| Compound | Symmetry | System | Theory | Remark | Result | observed |
|---|---|---|---|---|---|---|
| IrRhAl | Pmmm | - | GGA-PBEsol | doubtful | density of states within about 0.2 eV of the Fermi energy 1.030 states/eV per atom | - |
| HfTaSe4 | - | isolated sheet | GGA-PBEsol | - | density of states within about 0.2 eV of the Fermi energy 0.359 states/eV per atom | - |
| trigonal HfWN2 | P-3m1 | (10-10) in-plane biaxial strain of +0.5% | GGA-PBE | - | density of states within about 0.2 eV of the Fermi energy 0.211 states/eV per atom; average Fermi velocity 4.208 10⁵ m/s | - |
| tetragonal PbGa4 | P4/nbm | - | GGA-PBEsol | - | density of states within about 0.2 eV of the Fermi energy 0.450 states/eV per atom | - |
| orthorhombic SnHgSeTe | Pmm2 | - | GGA-PBEsol | - | density of states within about 0.2 eV of the Fermi energy 0.218 states/eV per atom; average Fermi velocity 7.007 10⁵ m/s | - |
| vulcanite CuTe | Pmmn | - | MS2 | - | density of states within about 0.2 eV of the Fermi energy 0.332 states/eV per atom; average Fermi velocity 7.588 10⁵ m/s | - |
| cubic MnS | F-43m | under 2 GPa | GGA-PBE | - | density of states within about 0.2 eV of the Fermi energy 0.474 states/eV per atom; average Fermi velocity 2.076 10⁵ m/s; electron spin polarization in an energy window around E_F -35.15 %; maximum site-projected spin moment 4.294 μB; H − H(NiAs-type) 59.59 meV atom⁻¹ | MnS (β, zinc blende, F-43m) at ambient pressure: ordered moment 5 μB (for Mn) |
| tetragonal Sr2TiRuO6 | P4/mmm | at the lattice parameters of Sr2HfRuO6 | GGA-PBEsol | - | density of states within about 0.2 eV of the Fermi energy 0.440 states/eV per atom; electron spin polarization in an energy window around E_F 2.81 %; maximum site-projected spin moment 0.644 μB | - |
| cubic FePd | Pm-3m | under 3 GPa | LDA | not the ground state | density of states within about 0.2 eV of the Fermi energy 1.483 states/eV per atom; average Fermi velocity 2.690 10⁵ m/s; electron spin polarization in an energy window around E_F -87.10 %; maximum site-projected spin moment 2.841 μB | FePd (P4/mmm) at ambient pressure: ordered moment 3.01 μB (for Fe, extrapolated from room temperature to 0 K, by neutron diffraction) |
| hexagonal Pt6TaGeSi | P-6 | - | GGA-PBEsol | - | density of states within about 0.2 eV of the Fermi energy 0.327 states/eV per atom | - |
| antiperovskite Mn3GaC | Pm-3m | - | WC | - | density of states within about 0.2 eV of the Fermi energy 0.710 states/eV per atom; electron spin polarization in an energy window around E_F -36.68 %; maximum site-projected spin moment 1.294 μB | ordered moment 1.8 μB (for Mn, neutron diffraction) |
| hexagonal AgSn2 | P6/mmm | at the lattice parameters of AgBi2 | GGA-PBE | - | density of states within about 0.2 eV of the Fermi energy 0.534 states/eV per atom; average Fermi velocity 8.080 10⁵ m/s | - |
| rhombohedral HfNbCSi | R3m | - | LAK | - | density of states within about 0.2 eV of the Fermi energy 0.669 states/eV per atom; average Fermi velocity 3.646 10⁵ m/s | - |
| In3GaNSb3 | Pmm2 | - | WC | - | density of states within about 0.2 eV of the Fermi energy 0.200 states/eV per atom | - |
| orthorhombic La2Ni2GaAs | Imm2 | - | GGA-PBEsol | - | density of states within about 0.2 eV of the Fermi energy 0.634 states/eV per atom | - |
| cubic Zn2FeSi | Fm-3m | under 12 GPa | GGA-PBEsol | - | density of states within about 0.2 eV of the Fermi energy 0.798 states/eV per atom; electron spin polarization in an energy window around E_F -53.73 %; maximum site-projected spin moment 1.435 μB | - |
| Ga-I | - | - | LDA | - | density of states within about 0.2 eV of the Fermi energy 0.228 states/eV per atom | - |
| cubic TiAlCo4 | F-43m | - | GGA-PBE | - | density of states within about 0.2 eV of the Fermi energy 1.303 states/eV per atom; electron spin polarization in an energy window around E_F -39.32 %; maximum site-projected spin moment 0.875 μB | - |
| tetragonal Sr2ZrRuO6 | I4/m | (001) in-plane biaxial strain of -1.5% | r²SCAN | doubtful: the average over energy may be far from the value at the Fermi level itself, and can even change the other way | density of states within about 0.2 eV of the Fermi energy 0.276 states/eV per atom | - |
| Mn | Fm-3m | - | GGA-PBE | - | density of states within about 0.2 eV of the Fermi energy 1.426 states/eV per atom; average Fermi velocity 4.154 10⁵ m/s | - |
| Nb6PtPd | P4/mmm | - | r2SCAN+rVV10 | - | density of states within about 0.2 eV of the Fermi energy 0.975 states/eV per atom | - |
| fluorite-type GeO2 | - | - | GGA-PBEsol | doubtful | density of states within about 0.2 eV of the Fermi energy 0.016 states/eV per atom | - |
| monoclinic V2W3 | C2/m | +2.4% [001] uniaxial strain | LAK | - | density of states within about 0.2 eV of the Fermi energy 0.617 states/eV per atom | - |
| orthorhombic FeIr2Sn3 | Cmmm | at the lattice parameters of FeCo2Sn3 | GGA-PBE | - | density of states within about 0.2 eV of the Fermi energy 0.757 states/eV per atom; electron spin polarization in an energy window around E_F -62.25 %; maximum site-projected spin moment 1.918 μB | - |
| orthorhombic BaSrCoNiO5 | Pmmm | under 6 GPa | PBE+U | doubtful: the cell isn't fully relaxed | density of states within about 0.2 eV of the Fermi energy 0.605 states/eV per atom; electron spin polarization in an energy window around E_F -64.34 %; maximum site-projected spin moment 3.104 μB | - |
| orthorhombic FeCoB2 | Pmc21 | (001) in-plane biaxial strain of -2.4% | vdW-DF-C09 | - | density of states within about 0.2 eV of the Fermi energy 0.552 states/eV per atom; electron spin polarization in an energy window around E_F -58.03 %; maximum site-projected spin moment 1.023 μB | - |
| tetragonal CeAg2Ge2 | I4/mmm | - | AM05 | doubtful | density of states within about 0.2 eV of the Fermi energy 1.484 states/eV per atom; electron spin polarization in an energy window around E_F 78.47 % | - |
| monoclinic Pd3PtGe2Si2 | Pm | -0.5% [100] uniaxial strain | GGA-PBE | - | density of states within about 0.2 eV of the Fermi energy 0.279 states/eV per atom | - |
| TiSnS3Se | - | isolated sheet, biaxial strain ε_∥ = +3% | GGA-PBE | - | density of states within about 0.2 eV of the Fermi energy 0.183 states/eV per atom; energy relative to the unstrained structure 9.506 meV atom⁻¹; mean in-plane stress (σ_xx + σ_yy)/2 (negative in compression) 1.140 N/m | - |
| tistarite (Ti2O3) | - | (0001) in-plane biaxial strain of +3% | GFN1-xTB (tight binding) | - | density of states within about 0.2 eV of the Fermi energy 1.852 states/eV per atom; energy relative to the unstrained structure 13.78 meV atom⁻¹; mean in-plane normal stress in the tension-positive convention 7.307 GPa | - |
| hexagonal IrCu | P-6m2 | -0.75% [1-100] uniaxial strain | GGA-PBEsol | - | density of states within about 0.2 eV of the Fermi energy 1.178 states/eV per atom; average Fermi velocity 3.035 10⁵ m/s; energy relative to the unstrained structure 0.761 meV atom⁻¹; uniaxial stress (+ tensile, − compressive) -2.556 GPa | - |
| TaMoS3Se | P3m1 | - | LDA (VWN) | - | density of states within about 0.2 eV of the Fermi energy 0.417 states/eV per atom | - |